[DFT (r2SCAN)] Sr2PdGa2 in C2/m: interband contribution to ε_2 at 3 eV = 6.3, interband contribution to ε_2 at 5 eV = 3.4
[DFT (r2SCAN)] Ti2Zn2Sn in Cmmm: Drude plasma energy ħΩ_p = 2.37 eV, √⟨v_F²⟩ = 3.04 ×10⁵ m/s, ρλ = 28.3 ×10⁻¹⁶ Ω m², minimum plasma energy ħω_p = 1.86 eV, largest principal value of ω_p = 2.98 eV, ρλ along the most favorable axis = 19.4 ×10⁻¹⁶ Ω m²
[DFT (r2SCAN)] Ni2PdSn in Fm-3m: reflectance at a wavelength of 450 nm = 46 %, reflectance at a wavelength of 550 nm = 54 %, reflectance at a wavelength of 633 nm = 59 %, reflectance at a wavelength of 650 nm = 60 %
[DFT (r2SCAN)] La5Sn2Si in Pbam: bulk modulus B = 48 GPa
[r2SCAN+rVV10] K2ReI2Br4 in C2/m: electron occupation of the 4p subshell per bromine atom = 5.4, barycentre of the filled part of the Br 4p band referenced to the valence band edge E_v = -2.25 eV
[r2SCAN+rVV10] LaAuS2 in C2/m: effective mass of electrons = 0.41 m_e
[r2SCAN+U] SnTaV2O8 in Cmmm: volume-normalized absorption cross section of a small nanosphere in water (400–700 nm) = 3.7 μm²/μm³, volume-normalized absorption cross section of a small nanosphere in water (700–1350 nm) = 1.1 μm²/μm³
[DFT (r2SCAN)] Cd2VO3(PO4) in Cm: electron occupation of the 4d subshell per cadmium atom = 9.9, barycentre of the filled part of the Cd 4d band referenced to the valence band edge E_v = -6.08 eV, electron occupation of the 3d subshell per vanadium atom = 2.9, barycentre of the filled part of the V 3d band referenced to the valence band edge E_v = -3.35 eV, electron occupation of the 3p subshell per phosphorus atom = 1.0, barycentre of the filled part of the P 3p band referenced to the valence band edge E_v = -4.98 eV
[DFT (r2SCAN)] Ca6PdZn5 in Cmmm: interband contribution to ε_2 at 3 eV = 7.0, interband contribution to ε_2 at 5 eV = 4.3
[DFT (r2SCAN)] ordered LaPt2As1.5P0.5 in P-4m2: Drude plasma energy ħΩ_p = 3.79 eV, √⟨v_F²⟩ = 6.45 ×10⁵ m/s, ρλ = 23.0 ×10⁻¹⁶ Ω m², minimum plasma energy ħω_p = 2.69 eV, largest principal value of ω_p = 4.24 eV, ρλ along the most favorable axis = 18.2 ×10⁻¹⁶ Ω m²
[r2SCAN+U] LaNiO2 in P4/mmm: spectral position of the reflectivity minimum = 600 nm, reflectance at the local minimum of the reflection spectrum = 18 %
[r2SCAN+U] NaCo2(SeO4)2(OH)·H2O in Cm: calculated band gap E_g = 3.03 eV
[r2SCAN+rVV10] protactinium(IV) chloride in I4_1/amd: conduction-band effective mass parallel to the ab plane = 11 m_e, electron effective mass along c = 31 m_e
[DFT (r2SCAN)] PaSc3Ru3 in R3m: atomic volume = 19.1 Å^3/atom
[r2SCAN+U] CaCu3Ga2Ru2O12 in C2/m: atomic volume = 10.1 Å^3/atom
[r2SCAN+U] CrV2O6 in P42/mnm: solar absorptance at zero transmittance = 71 %, visible light transmission (VLT) through a 10 nm film = 65 %, hyperbolic bandwidth = 0.00 eV, mean imaginary part of the interband dielectric function from 800 to 2500 nm = 12
[r2SCAN+U] SmCrTeO6 in P-31c: ab-plane hole mass = 4.6 m_e, hole eff. mass (c direction) = 7.3 m_e
[DFT (r2SCAN)] PtCuSi in Pnma: atomic volume = 14.4 Å^3/atom
[r2SCAN+rVV10] Ba2MnTeSe2 in Pnma: electron occupation of the 5p subshell per barium atom = 6.0, barycentre of the filled part of the Ba 5p band referenced to the valence band edge E_v = -12.85 eV, electron occupation of the 3d subshell per manganese atom = 5.4, barycentre of the filled part of the Mn 3d band referenced to the valence band edge E_v = -2.76 eV, electron occupation of the 5s subshell per tellurium atom = 1.8, barycentre of the filled part of the Te 5s band referenced to the valence band edge E_v = -10.32 eV
[DFT (r2SCAN)] CaMg5Ni2 in Immm: main component V_zz of the EFG tensor at Ca = 2.78 ×10²¹ V/m², Ca quadrupolar asymmetry parameter η_Q = 0.07, Ca quadrupolar coupling constant C_Q (absolute value) = 2.74 MHz, highest zero-field quadrupole resonance frequency of the Ca nuclei = 0.587 MHz, main component V_zz of the EFG tensor at Ni = 0.53 ×10²¹ V/m², Ni quadrupolar asymmetry parameter η_Q = 0.30
[r2SCAN+rVV10] C12H8CoN8 in P-1: electron occupation of the 1s subshell per hydrogen atom = 0.6, barycentre of the filled part of the H 1s band referenced to the valence band edge E_v = -6.82 eV
[DFT (r2SCAN)] Nb6PtAg in Pm-3: formation energy = -0.14 eV atom⁻¹
[r2SCAN+U] MnRhO4 in Cmmm: average atomic basin volume of manganese from Bader analysis = 6.8 Å^3, average atomic basin volume of rhodium from Bader analysis = 10.4 Å^3, average atomic basin volume of oxygen from Bader analysis = 10.5 Å^3
[DFT (r2SCAN)] AuBe5-type LuCu5: formation energy = -0.19 eV atom⁻¹ [lab value: formation enthalpy = -112.8 kJ/mol, or -0.1948 eV/atom (powder, direct synthesis calorimetry)]